Within MACE-MPA-0 (machine-learned potential), β-Si3N4 (-0.75% strain applied along the [11-20] axis) is found to have a volume of 10.5 A^3/atom. In the lab, unstrained Si3N4 (P63/m) shows a volume of 10.42 Å³/atom (diffraction). MoMn2Al (space group Fm-3m, cubic) (biaxially strained by -4.5% in the (001) plane) was studied in PBEsol, where its volume equals 11.8 A^3/atom. Within HSE06, D03 Cu3Al is found to have a volume of 12.5 A^3/atom. Within HSE03, NbVAu2 (space group P4/mmm, tetragonal) (biaxially strained by -1.5% in the (110) plane) is found to have a volume of 16.1 A^3/atom. Cs3F2Cl (space group P-3m1, trigonal) was studied in PET-MAD-S 1.6 (machine-learned potential), where its volume equals 31.5 A^3/atom. Within BEEF-vdW, InGeSb2 (space group R-3m) is found to have a volume of 27.6 A^3/atom. LuSb2O4Cl (space group P4/mmm, tetragonal) (biaxially strained by +1.6% in the (100) plane) was studied in r2SCAN+D3(BJ), where its volume equals 15.4 A^3/atom. Within LDA, AuAg (space group P-6m2) is found to have a volume of 16.5 A^3/atom. Mg2PtO4 (space group Imma) was studied in r2SCAN+rVV10, where its volume equals 11.0 A^3/atom. BeZn4SeTe4 (space group Imm2, orthorhombic) was studied in vdW-DF3-opt2, where its volume equals 26.1 A^3/atom. Within r2SCAN, MgCd3Ge2O8 (space group R-3m, rhombohedral) is found to have a volume of 11.9 A^3/atom. rocksalt PbTe (+2.4% strain applied along the [111] axis) was studied in SevenNet-0 (machine-learned potential), where its volume equals 35.6 A^3/atom. Experimentally, unstrained PbTe (Fm-3m) has a volume of 33.61 Å³/atom (298 K, diffraction).